CuC5H6O4·H2O (P21/c): calculated and measured properties

Volume: calculated: r2SCAN+U+rVV10 8.55 Å³/atom; r2SCAN+rVV10 8.55 Å³/atom | experiment: 8.87 Å³/atom (294 K, diffraction)